Calculated properties

B2 RuAl in Pm-3m, cubic (biaxially strained by +1% in the (110) plane, cell otherwise fixed) was studied in DFT-PBEsol, where its electron-phonon resistivity at 300 K equals 7.1 μΩ-cm. Experimentally, unstrained RuAl (Pm-3m) has a resistivity of 14.3 μΩ cm (polycrystal, 300 K, van der Pauw).
Within hybrid DFT (HSE06), Cd2HgS2Te in Imm2, orthorhombic (biaxially strained by +3% in the (010) plane, cell otherwise fixed) is found to have an average distance from each atom to its closest neighbor of 2.643 angstrom, a shortest center-to-vertex distance in the Hg coordination polyhedron of 2.628 angstrom and a maximum first-shell bond length around mercury of 2.840 angstrom.
Within PBEsol+DMFT, TiNb2Co in Imm2 (on the lattice of TiMo2Co) is found to have a max. long-lived d moment (PM state) of 0.352 μ_B, a highest instantaneous on-site magnetic moment of the d electrons of 1.753 μ_B and a quasiparticle mass enhancement factor m*/mb of 1.330.
MnSe2 in P-3m1, trigonal (cell parameters taken from MnS2) was studied in hybrid DFT (HSE06), where its theoretical electronic band gap equals 0.00 eV.
Within rVV10, GeSnS3Te in P3m1 (-1.5% biaxial strain in the (0001) plane) (remark: doubtful) is found to have an energy difference ΔE with respect to the unstrained lattice of 1.880 meV atom⁻¹.
Within hybrid DFT (HSE06), ordered Cs0.5Rb0.25K0.25H in Cmmm, orthorhombic is found to have a transverse wave speed cT in a polycrystalline solid of 1.691 km s⁻¹ and a θD from elastic constants of 180.3 K.
Within DFT (r2SCAN), K3PSe3S in Cm, monoclinic is found to have a volume per atom of 31.2 Å³/atom.
CdPbTeO6 in P312, trigonal was studied in MACE-MPA-0 (machine-learned potential), where its bulk modulus equals 101 GPa.
Within hybrid DFT (HSE06), MnBeZn2O4 in I-42m, tetragonal (-2.4% [110] uniaxial strain) (remark: without LO-TO splitting) is found to have a highest-frequency Γ mode without LO–TO splitting of 672 1/cm.
Sn3InO in Pm-3m, cubic ((001) in-plane biaxial strain of +1%) was studied in hybrid DFT (HSE06), where its DOS within ~0.2 eV of EF equals 0.373 states/eV per atom, its energy difference ΔE with respect to the unstrained lattice equals 1.471 meV atom⁻¹ and its average in-plane stress (tensile positive) equals 1.071 GPa.
Within DFT-PBEsol, ordered SrSn2Sb1.5As0.5 in Cm, monoclinic is found to have a formation energy of -0.47 eV atom⁻¹.
Sc2Co3Ga in R-3m, rhombohedral (P = 10 GPa) was studied in DFT (r2SCAN), where its DOS within ~0.2 eV of EF equals 1.045 states/eV per atom.
Within evGW0@r2SCAN, CuGa2AsS2 in I-4m2, tetragonal is found to have a theoretical electronic band gap of 0.79 eV.
chalcopyrite GaAlAs2 in I-42d was studied in optB88-vdW, where its theoretical direct band gap equals 0.890 eV.
Within HSE06+D3(BJ), SnS2 in R-3m, rhombohedral is found to have a volume per atom of 21.8 Å³/atom.
ZrTa2Mo6 in P-31m was studied in hybrid DFT (HSE06), where its theoretical electronic band gap equals 0.00 eV.